DFT results

α-LiAlO2, +1% biaxial strain parallel to (0001), zero out-of-plane strain; WC (remark: without LO-TO splitting); top zone-centre optical mode: 712 cm^-1
Co1 Ni1 Ru2 Si4 (Pm); PBE; ΔH_f: -0.53 eV/atom
Bi1 In1 Se3, 2D sheet, uniaxially strained in-plane by +3.6%, normal to a shortest lattice vector; PBEsol; ionization potential (IP): 5.73 eV
SrBaZr2O6 (Pmm2); PBE; ΔH_f: -3.29 eV/atom
Ge1 O8 Si2 Sn1 (Pm), -2.25% biaxial strain parallel to (100); SevenNet-l3i5 (machine-learned potential); elastic strain energy: 12.83 meV atom⁻¹; mean in-plane stress σ_∥ (positive = tensile): -9.676 GPa
Mn1 Sb2 V1 (P-3m1); SevenNet-0 (machine-learned potential); VRH shear modulus G: 23.34 GPa; Hill-averaged Young's modulus: 64.24 GPa; stiffness matrix element C11: 100.4 GPa; stiffness matrix element C12: 82.55 GPa; stiffness matrix element C13: 75.03 GPa; stiffness matrix element C33: 110.9 GPa
Al1 As6 B1 In4 (P3m1); r2SCAN0; computed E_gap: 0.54 eV
Hg2 N2 Zn1 (I4/mmm); PBEsol; cell volume per atom: 15.3 Å³ per atom
InGaAlAs3 (Imm2); r2SCAN (remark: doubtful: it includes the strain energy of another functional's geometry); ΔH_f: -0.47 eV/atom
SnZnO2 (P4/nmm); LDA; orientationally averaged effective hole mass (harmonic average): 0.604 m_0
Ir1 Mo1 Pt1 W1 (Pmm2), under uniaxial strain of +2% in the [001] direction, other dimensions fixed; MACE-MPA-0 (machine-learned potential); elastic strain energy: 10.07 meV atom⁻¹; uniaxial stress (tension positive): 10.27 GPa
Ga1 Sb1; revPBE (remark: without LO-TO splitting); top zone-centre optical mode: 208 cm^-1; vs experiment: highest zone-centre phonon = 226 cm⁻¹ (by Raman scattering, on a bulk sample)